Computed values

Crystal	Space group	System	Theory	Calculated bandgap energy [eV]	measured
HgPbSe	P3m1, #156	keeping the HgSnSe lattice	HSE06	0.00	-
BaHN	I4mm	-	PBE0	3.43	-
SeTi	Pnma, #62	-	HSE12	0.00	-
Se4Te2TiW2	P3m1, #156	-	HSE12	0.00	-
Ba2ScZrO6	Fm-3m	-	HSE06	0.00	-
Na2LiTaS4	P-42m	-2% uniaxial strain along [100]	TPSSh	4.02	-
S2Se2SnTi	P3m1, #156	-	revTPSS	0.18	-
MoTaW4	Cmmm, #65	-	HSE06	0.00	-
Li2ScAlO4	I-42m	-	HSE06	6.60	-
HfO2	P42/nmc	-1.2% biaxial strain in the (001) plane	r2SCAN	5.32	unstrained HfO2 (monoclinic, P21/c): band gap = 5.54 eV (single crystal, optical measurement quoted from earlier work)
Ga2SeS	R3m	+1% uniaxial strain along [1-100], other dimensions held	DD-RSH-CAM+SOC	2.23	-
ordered GeS0.5Te0.5Se	Cm, #8	-	HSE06+D3(BJ)	1.33	-
Al2CFe2La2	C2/m, #12	under biaxial strain of -0.8% in the (001) plane	LDA	0.00	-
GaGeP	P3m1, #156	-	PBEsol0	2.13	-
HfOSc	P4/nmm, #129	-	r2SCAN+rVV10	0.00	-
Rh2Ni2Mg3In	Fmmm	+3% biaxial strain in the (100) plane	MS-PBEl	0.00	-
Br4InNa2Tl	P2/m, #10	-	PBEsol	2.36	-
BiKTe2	R3m, #160	external pressure of 3 GPa	AM05	1.10	-
C5Nb3W2	P-6m2, #187	keeping the W2Mo3C5 lattice	r2SCAN+rVV10	0.00	-
ZnV2O6	Amm2	-	PBEsol	1.51	ZnV2O6 (C2/m): band gap = 2.09 eV (powder, diffuse reflectance)
CaMg2Ni2	I4/mmm	-	LDA	0.00	-
NiRhTa	P63/mmc, #194	-	HISS	0.00	-
Ag2HgSSiTe3	Cm, #8	-	HSE06	1.12	-
GaInS3	Cmc21, #36	-	HISS+SOC	3.29	GaInS3 (P61): band gap = 2.73 eV (imaging spectroscopic ellipsometry)
ZrCuAg	I4mm	on the lattice of ZrPdAg	r2SCAN	0.00	-
cubic Ca2Sn	-	+2% strain along the [001] axis, no transverse cell relaxation	HSE06	1.01	unstrained Ca2Sn (Pnma): band gap = 0.9 eV (298 K)
ZrNiCuSi2	I-4m2	-2.4% uniaxial strain along [100]	r2SCAN+rVV10	0.00	-
Hf2N2S	P-3m1, #164	external pressure of 8 GPa	HSEsol	1.65	-
HgPb4S2Se3	R3m, #160	-	PBEsol	0.54	-
BrCl2In	P1, #1	-	HSE06+D3	4.40	-
PbMg4SeTe4	I4/mmm	-	HSE06	0.92	-
PbS2	R-3m, #166	-	HISS	0.00	-